Calculated properties

PBE+D3(BJ) run on WMoO2S2 [P-6m2] finished: lattice constant a = 2.971 Å, c-axis length = 11.25 Å
LDA run on RhSn [P2_13] finished: cell volume per atom = 17 Å3/atom; vs lab value: volume 16.92 Å³/atom (diffraction)
HSE06@PBE run on YCl3 [C2/m] finished: calculated bandgap energy = 6.1 eV
LDA run on TiTaRe2 (110) [Fm-3m], 4.5 Å slab finished: average DOS within approximately ±0.2 eV of the Fermi level = 1.196 states/eV per atom
optB88-vdW run on Ba2Te3 (110) [I4_1md], 9.4 Å slab finished: conduction band minimum below the vacuum level = 3.7 eV
GGA-PBEsol run on ScTaMnCo [P4mm] (remark: without LO-TO splitting) finished: top zone-centre optical mode = 288 cm-1
GGA-PBEsol run on Re3Ir (100) [I4/mmm], 5.8 Å slab finished: E_vac − E_F = 5.1 eV
PBE+D3(BJ) run on LaZrBr2 [R3m] finished: average DOS within approximately ±0.2 eV of the Fermi level = 1.123 states/eV per atom, average Fermi velocity = 1.004 10⁵ m/s
PET-OMAD-S (machine-learned potential) run on ZrTaAlC [P-3m1] finished: G_H = 93.30 GPa, E_VRH = 230.1 GPa, c11 = 253.5 GPa, c12 = 76.29 GPa, c13 = 94.44 GPa, c33 = 255.8 GPa
MACE-MPA-0 (machine-learned potential) run on Mn2FeCo2Ni7 [Pm] finished: G_H = 98.32 GPa, E_VRH = 251.2 GPa, highest Gamma-point phonon wavenumber of the calculated cell = 263.3 cm-1, energy of mixing ΔE_mix (reference states: Mn3Co2Ni7 and Fe3Co2Ni7, both in space group P2/m) = 2.793 meV per atom, Poisson's ratio from the Hill-averaged bulk and shear moduli = 0.278, isotropic aggregate V_P = 6.138 km s⁻¹
GGA-PBE run on TaMoSe3Te [P3m1], neutral O interstitial, 24-atom cell (remark: doubtful: the average over energy may be far from the value at the Fermi level itself, and can even change the other way) finished: average DOS within approximately ±0.4 eV of the Fermi level = 0.431 states/eV per atom
PBEsol+SOC run on Lu [P6_3/mmc] finished: average DOS within approximately ±0.2 eV of the Fermi level = 1.647 states/eV per atom, average Fermi velocity = 2.958 10⁵ m/s